{"compound": "AlN", "space_group": "P-6m2", "method": "GGA-PBEsol", "density [g/cm³]": 3.854, "mean distance to the nearest neighbour [Å]": 2.073, "lattice constant a [Å]": 2.818, "lattice constant c [Å]": 2.569, "shortest distance from Al to another atom [Å]": 2.073, "experimental value": "AlN (point group 6mm, P63mc): density 3.26 g/cm³"}
{"compound": "Sc2V2CoCu", "space_group": "P4/mmm", "method": "GGA-PBEsol", "density [g/cm³]": 5.874, "mean distance to the nearest neighbour [Å]": 2.638, "lattice constant a [Å]": 2.926, "lattice constant c [Å]": 10.38, "mean distance from the Co site to its 8 nearest neighbours [Å]": 2.491}
{"compound": "3C-SiC", "space_group": "F-43m", "system": "+0.75% biaxial strain in the (110) plane", "method": "GGA-PBE", "density [g/cm³]": 3.130, "mean distance to the nearest neighbour [Å]": 1.901, "shortest distance from C to its first shell of neighbours [Å]": 1.901, "longest distance from C to its first shell of neighbours [Å]": 1.908, "strain normal to the (110) plane [%]": -0.201, "experimental value": "unstrained SiC (β, cubic, F-43m): density 3.21 g/cm³ (theoretical)"}
{"compound": "VSiCSn", "space_group": "Pmm2", "method": "GGA-PBE", "remark": "not the ground state", "density [g/cm³]": 5.150, "mean distance to the nearest neighbour [Å]": 2.118, "lattice constant a [Å]": 3.022, "lattice constant b [Å]": 3.229, "lattice constant c [Å]": 6.929, "mean distance from the V site to its 2 nearest neighbours [Å]": 2.574}
{"compound": "stishovite (SiO2)", "space_group": "P42/mnm", "method": "GGA-PBE", "density [g/cm³]": 4.133, "mean distance to the nearest neighbour [Å]": 1.775, "lattice constant a [Å]": 4.234, "lattice constant c [Å]": 2.693, "mean distance from the Si site to its 2 nearest neighbours [Å]": 1.775, "experimental value": "density 4.28 g/cm³ (stishovite, calculated from X-ray cell), a = 4.18 Å (stishovite, 296 K, X-ray diffraction)"}
{"compound": "In4AlP4As", "space_group": "Imm2", "method": "GGA-PBE", "density [g/cm³]": 4.416, "mean distance to the nearest neighbour [Å]": 2.538, "lattice constant a [Å]": 4.176, "lattice constant b [Å]": 4.176, "lattice constant c [Å]": 29.54, "mean distance from the Al site to its 4 nearest neighbours [Å]": 2.433}
{"compound": "Zr3Co3Ge2Si", "space_group": "P-6", "method": "GGA-PBEsol", "density [g/cm³]": 7.775, "mean distance to the nearest neighbour [Å]": 2.516, "lattice constant a [Å]": 6.317, "lattice constant c [Å]": 3.855, "mean distance from the Zr site to its 15 nearest neighbours [Å]": 2.956}
{"compound": "Li4TeO5", "space_group": "P-1", "method": "GGA-PBEsol", "density [g/cm³]": 4.267, "mean distance to the nearest neighbour [Å]": 1.975, "lattice constant a [Å]": 5.111, "lattice constant b [Å]": 5.167, "lattice constant c [Å]": 7.767, "mean distance from the Li site to its first shell of neighbours [Å]": 2.130, "experimental value": "a = 5.098, b = 5.175, c = 7.749 Å (on the paper's own axes)"}
{"compound": "Ba3Pb2O7", "space_group": "I4/mmm", "method": "GGA-PBEsol", "density [g/cm³]": 7.755, "mean distance to the nearest neighbour [Å]": 2.289, "lattice constant a [Å]": 4.304, "lattice constant c [Å]": 21.70, "mean distance from the Pb site to its 6 nearest neighbours [Å]": 2.151}
{"compound": "Cr3Si-type Mo3Pt", "method": "GGA-PBE", "density [g/cm³]": 12.75, "mean distance to the nearest neighbour [Å]": 2.579, "lattice constant a [Å]": 5.010, "mean distance from the Mo site to its 14 nearest neighbours [Å]": 2.911, "experimental value": "a = 4.989 Å (A15)"}
{"compound": "Ge2As2STe4", "space_group": "Cm", "method": "r2SCAN meta-GGA", "density [g/cm³]": 5.433, "mean distance to the nearest neighbour [Å]": 2.586, "lattice constant a [Å]": 13.10, "lattice constant b [Å]": 5.735, "lattice constant c [Å]": 9.264, "β of the conventional cell [°]": 132.7}
{"compound": "CdFe4P4S", "space_group": "I4/mmm", "method": "GGA-PBEsol", "density [g/cm³]": 4.766, "mean distance to the nearest neighbour [Å]": 2.174, "lattice constant a [Å]": 8.709, "lattice constant c [Å]": 4.518, "mean distance from the Fe site to its 5 nearest neighbours [Å]": 2.300}
{"compound": "NbFeSb", "space_group": "F-43m", "system": "+3% uniaxial strain along [001]", "method": "GGA-PBEsol", "density [g/cm³]": 8.645, "mean distance to the nearest neighbour [Å]": 2.566, "shortest distance from Sb to its first shell of neighbours [Å]": 2.566, "longest distance from Sb to its first shell of neighbours [Å]": 2.566, "mean transverse strain [%]": -0.670}
{"compound": "NiAs-type NiTe", "space_group": "P63/mmc", "method": "GGA-PBEsol", "density [g/cm³]": 8.738, "mean distance to the nearest neighbour [Å]": 2.612, "lattice constant a [Å]": 3.974, "lattice constant c [Å]": 5.178, "mean distance from the Ni site to its 8 nearest neighbours [Å]": 2.623, "experimental value": "density 8.47 g/cm³ (imgreite, calculated from X-ray cell), a = 3.941, c = 5.363 Å (room-temperature powder XRD)"}
{"compound": "Hg2CdSeTe2", "space_group": "Imm2", "method": "GGA-PBEsol", "density [g/cm³]": 7.253, "mean distance to the nearest neighbour [Å]": 2.737, "lattice constant a [Å]": 4.519, "lattice constant b [Å]": 4.522, "lattice constant c [Å]": 19.00, "mean distance from the Cd site to its 4 nearest neighbours [Å]": 2.727}
{"compound": "SnGeSe2", "space_group": "P4/mmm", "method": "GGA-PBEsol", "density [g/cm³]": 6.034, "mean distance to the nearest neighbour [Å]": 2.885, "lattice constant a [Å]": 4.082, "lattice constant c [Å]": 5.770, "mean distance from the Se site to its 6 nearest neighbours [Å]": 2.886}